Simulation summary

ThCr2Si2-type SrCo2Si2 (I4/mmm) by PBEsol -> volume 15.9 Å³ per atom
rock-salt BaSe (No. 225), -2% biaxial strain in the (001) plane by PBE -> volume 36.6 Å³ per atom [measured: unstrained BaSe (Fm-3m): volume = 35.94 Å³/atom (diffraction)]
Pt, at 3 GPa by MEAM (force field) -> volume 14.9 Å³ per atom [measured: Pt (Fm-3m) at ambient pressure: volume = 15.08 Å³/atom (diffraction)]
Rh by BLYP -> volume 14.9 Å³ per atom [measured: volume = 13.75 Å³/atom (diffraction)]